Computed values

crystal	symmetry	case	method	remark	result	measured
NdMg4Ga2	Cmmm	-	r2SCAN meta-GGA	-	B0 53 GPa	-
tetragonal Ta6ReAu	P4/mmm, no. 123	-	r²SCAN+rVV10	-	atomic volume 17.3 Å³ per atom	-
rhombohedral Ta2NbC2	R-3m, no. 166	-	r2SCAN meta-GGA	-	enthalpy of formation -0.69 eV atom⁻¹	-
D022 VNi3	-	-	r2SCAN meta-GGA	-	net spin moment 0.00 μB/atom	-
tetragonal MgTaPt6	P4/mmm, no. 123	-	r2SCAN meta-GGA	-	particle elongation (Gibbs–Wulff construction) 1; ECS flatness 1.12; mean surface energy of the equilibrium morphology 2.11 J/m²; 5 nm particle formation energy -0.508 eV atom⁻¹; sphericity of the equilibrium crystal shape 0.94	-
orthorhombic BiGaO3	Pcca, no. 54	-	r2SCAN meta-GGA	without LO-TO splitting	highest optical phonon frequency at Γ 729 cm^-1	-
orthorhombic Y4SbS2	Cmcm, no. 63	-	r2SCAN meta-GGA	-	G 41 GPa; Young modulus 106 GPa	-
orthorhombic aluminum oxyfluoride(001) surface	Pnma, no. 62	-	r2SCAN meta-GGA	-	specific surface energy 1.30 J/m²	-
La2MgIrO6	P21/c	-	DFT (PBEsol)	-	largest atomic magnetic moment 0.41 μB; μ_0M_s 0.09 T; abs((N_↑ − N_↓)/(N_↑ + N_↓)) at EF 86 %; energy gain of the FM state over the most stable alternative spin configuration 6 meV per magnetic atom	ordered moment 0.6 μB (for Ir, new refinement of earlier neutron powder data)
orthorhombic Ca5Sn2	Cccm, no. 66	-	r2SCAN meta-GGA	-	atomic volume 32.5 Å³ per atom	-
rhombohedral Fe3Si2	R-3m, no. 166	-	r2SCAN meta-GGA	-	B0 157 GPa	-
ZnInAsSe	R3m	(01-18) surface	r²SCAN+rVV10	-	specific surface energy 0.60 J/m²	-
Zr2CN	R-3m	(10-14) surface	RPA, on RPBE's structures	-	E_ads^RPA(CO) -0.25 eV	-
SrAl2S4	Fddd	temperature: 1200	PET-MAD, by classical dynamics	-	average linear CTE (300–1200 K, MD with a universal MLIP) 15.3 ppm/°C	-
rhombohedral Zr4C3N	R-3m, no. 166	-	r2SCAN meta-GGA	-	G 181 GPa; Young modulus 433 GPa	-
YAgSb2	P4/nmm	-	r2SCAN meta-GGA	-	net spin moment 0.00 μB/atom	-
hexagonal LuCu2Ga	P6_3/mmc, no. 194	-	r2SCAN meta-GGA	-	density 9.52 g/cm³; decomposition energy ΔEd (compound minus competing phases) 36 meV/atom; cohesive energy per atom 4.12 eV atom⁻¹; DOS at the Fermi level 0.49 per eV per atom	-
inverse perovskite La3InO	-	-	r²SCAN+rVV10	-	G 41 GPa; Young modulus 105 GPa	-
Fe3Ir13	Amm2	(110) surface	r2SCAN meta-GGA	-	specific surface energy 2.83 J/m²	-
tetragonal Nb3Ga2(310) surface	P4/mbm, no. 127	-	r2SCAN meta-GGA	-	vacuum work function 4.24 eV	-
cubic Hf2OsRh(331) surface	Fm-3m, no. 225	-	r2SCAN meta-GGA	-	vacuum work function 3.98 eV	-
tetragonal CuAlOTe	P4/nmm, no. 129	-	HSE06 hybrid DFT	-	computed band gap 0.00 eV	-
monoclinic YNi2B2	C2/c, no. 15	-	r2SCAN meta-GGA	-	enthalpy of formation -0.59 eV atom⁻¹	-
orthorhombic YZr4N6	Cmcm, no. 63	-	r²SCAN+rVV10	-	net spin moment 0.00 μB/atom	-